First-principles data

* tetragonal TiHfGe (P4/nmm, no. 129), biaxially strained by +3% in the (110) plane: DFT (r2SCAN) lattice constant a 3.820 Å, lattice constant c 7.563 Å, density 9.007 g/cm³, mean distance to the nearest neighbour 2.708 Å, shortest distance from Hf to its first shell of neighbours 2.742 Å, longest distance from Hf to its first shell of neighbours 2.864 Å
* monoclinic MgSr2GeN (P2_1/m, no. 11): DFT (PBEsol) bulk modulus 37 GPa
* monoclinic WVGe4 (C2/m, no. 12): PET-MAD-S 1.6 (machine-learned potential) volume 15 Å³/atom
* In2Al3N4P (I-4m2): DFT (LDA) density of states within about 0.2 eV of the Fermi level 0.064 states/eV per atom
* triclinic C15H30InN3O3S3 (P-1, no. 2): HSE06+D3 (remark: doubtful: the cell isn't fully relaxed) mean electron effective mass 4.48 m_e
* orthorhombic calcium zirconium trioxide (CaZrO3) (Amm2, no. 38): WC mean electron effective mass 1.19 m_e
* Y3TlC (Pm-3m), on the lattice of Sc3TlC: DFT (r2SCAN) Poisson's ratio (Hill average) 0.258, longitudinal speed of sound in a polycrystal 6.207 km/s, transverse speed of sound in a polycrystal 3.547 km/s, elastic Debye temperature 441.6 K
* tetragonal Al2NiPt2Ru3 (P4/mmm, no. 123): WC density of states within about 0.2 eV of the Fermi level 0.926 states/eV per atom
* orthorhombic Al6Ni2CaSr (Amm2, no. 38): r²SCAN+rVV10 volume 19 Å³/atom
* tetragonal Ag2NiPd9 (P4/mmm, no. 123), biaxially strained by -1% in the (001) plane: PBEsol+SOC density of states within about 0.4 eV of the Fermi level 1.258 states/eV per atom, largest orbital moment on one atom, in size 0.096 μB
* Ti4CoSe8 (C2/m): hybrid DFT (HSE06) largest spin moment on one atom 2.302 μB
* A15 Nb3Sn (Pm-3n): rSCAN volume 19 Å³/atom; vs experiment: volume = 18.49 Å³/atom (diffraction)
* hexagonal Al2Cu3Ti (P6_3/mmc, no. 194): LAK density of states within about 0.4 eV of the Fermi level 0.427 states/eV per atom
* monoclinic TaI3Br (C2/m, no. 12): SevenNet-0+D3(BJ) (machine-learned potential) (remark: without LO-TO splitting) highest zone-center phonon frequency 210 cm-1
* tetragonal Cd2Pb3S5 (I4/mmm, no. 139): r²SCAN+rVV10 volume 24 Å³/atom
* trigonal Ni2Rh7 (P-31m, no. 162): hybrid DFT (HSE06) calculated band gap 0.0 eV
* monoclinic IrAg2BaF8 (P2/m, no. 10), biaxially strained by +4.5% in the (100) plane: DFT (r2SCAN) longest distance from F to its first shell of neighbours 3.037 Å, strain normal to the (100) plane -3.579 %
* cubic ordered Hf0.5Ti0.5Ir3 (Fm-3m, no. 225): SevenNet-0 (machine-learned potential) volume 15 Å³/atom
* orthorhombic NiNa2S2 (Ibam, no. 72): hybrid DFT (HSE06) (remark: not the ground state) largest spin moment on one atom 1.342 μB
* C2H5NO2 (P1), at 4 GPa: r²SCAN+D3(BJ) volume 7 Å³/atom; vs experiment: C2H5NO2 (P1) at ambient pressure: volume = 7.68 Å³/atom (100 K, diffraction)
* monoclinic GaYN2 (C2/m, no. 12): hybrid DFT (HSE06) calculated band gap 2.6 eV
* cubic perovskite BiAlO3: DFT (PBEsol) volume 11 Å³/atom
* Sn3Ge2C7 (P3m1): DFT (LDA) density of states within about 0.4 eV of the Fermi level 0.070 states/eV per atom
* hexagonal strontium digallide (SrGa2) (P6/mmm, no. 191), +1.5% [1-100] uniaxial strain: MACE-MPA-0 (machine-learned potential) volume 26 Å³/atom
* rhombohedral Pb2CdBr6 (R-3m, no. 166): rVV10 lowest optical phonon at the zone centre (negative if imaginary) 16.35 cm⁻¹
* tetragonal ZnY3N (P4/mmm, no. 123): WC formation energy -0.8 eV/atom
* tetragonal ordered Hf0.5Zr0.5Si (P4/mmm, no. 123), +2% [100] uniaxial strain: SCAN volume 19 Å³/atom
* AcAuTeO6 (P312): rSCAN (remark: doubtful: a missing or small moment may come from starting with too little spin, or none) density of states within about 0.2 eV of the Fermi level 0.867 states/eV per atom
* monoclinic W2Se (C2/m, no. 12): DFT (PBEsol) mean distance from the W site to its first shell of neighbours 2.819 Å
* orthorhombic copper aluminium disulphide (CuAlS2) (Pmn2_1, no. 31): DFT (r2SCAN) formation energy -0.9 eV/atom
* orthorhombic Hf4N (Cmce, no. 64): GAM density of states within about 0.2 eV of the Fermi level 0.518 states/eV per atom
* Hf5CN4 (R-3m): MACE-MPA-0 (machine-learned potential) elastic constant C44 161.0 GPa, Poisson's ratio (Hill average) 0.268, longitudinal speed of sound in a polycrystal 5.921 km/s, transverse speed of sound in a polycrystal 3.335 km/s, elastic Debye temperature 485.2 K